Computed values

crystal	symmetry	theory	formation enthalpy [eV atom⁻¹]	experimental value
TiPdP	Pnma	r2SCAN	-0.98	-
tetragonal CuAl3	P4/mmm, tetragonal	r2SCAN+rVV10	-0.09	-
trigonal NiPd2Te6	P-31m, trigonal	r2SCAN+rVV10	-0.31	-
TcF7	Aea2	r2SCAN+rVV10	-1.97	-
TiMo	Fd-3m	PBEsol	-0.07	-
tetragonal LiCa2Ta3O10	I-4m2, tetragonal	HSE06	-2.97	-
cubic CaCuO3	Pm-3m, cubic	PBEsol	-1.37	-
cubic Nb6GaPb	Pm-3, cubic	r2SCAN	-0.08	-
rhombohedral Tl2SrO2	R-3m, rhombohedral	r2SCAN	-1.62	-
dolomite-type BaTi(BO3)2	R-3	r2SCAN	-3.05	-
W2B	I4/m	r2SCAN	-0.27	W2B (I4/mcm): formation enthalpy = -87 kJ/mol (single crystal)
ZnC2PH6Cl	Cmc21	r2SCAN+rVV10	-0.37	-
orthorhombic CsLaZr2O6	Pmc21, orthorhombic	PBEsol	-3.22	-
cubic Rb2Au3	P4332, cubic	r2SCAN	-0.21	-
tetragonal SrPtH4	P4/mmm, tetragonal	r2SCAN	-0.45	-
PtCd4	Im-3m	PBEsol	-0.18	-
tetragonal Mg2Pd5Hg2Zn	P4/mmm, tetragonal	r2SCAN	-0.50	-
AgNO3	R3c	r2SCAN+rVV10	-0.34	AgNO3 (Pbca): formation enthalpy = -124.39 kJ/mol (298.15 K)
trigonal Cu2ZrCl6	P-3, trigonal	r2SCAN+D4	-1.46	-
orthorhombic Sr2PbO3	Imm2, orthorhombic	r2SCAN+rVV10	-2.43	-
monoclinic sodium hexafluorovanadate(III)	C2/m, monoclinic	r2SCAN+U	-3.11	-
orthorhombic Mg3Au2Sn3	Imm2, orthorhombic	r2SCAN	-0.30	-
orthorhombic BaMg2BiSb	Cmcm, orthorhombic	r2SCAN	-0.85	-
orthorhombic BaZr2SbTe5	Imm2, orthorhombic	r2SCAN+rVV10	-0.96	-
monoclinic SmZrF7	P21/c, monoclinic	r2SCAN	-4.22	-
orthorhombic La3Pt4Zn4	Immm, orthorhombic	r2SCAN	-0.96	-
orthorhombic AgAlGe	Ama2, orthorhombic	PBEsol	0.13	-
Ba3ZnNb2O9	P-3m1	r2SCAN	-3.02	-
TaPt2	Cmcm	r2SCAN+rVV10	-0.82	-
CsWO2F3	Imma	r2SCAN	-2.81	-
BiSeI	Pnma	r2SCAN+rVV10	-0.49	formation enthalpy = -103 kJ/mol (at 298 K, by electromotive force measurements)
cubic Y3CdTe4	Pm-3m, cubic	PBE	-1.09	-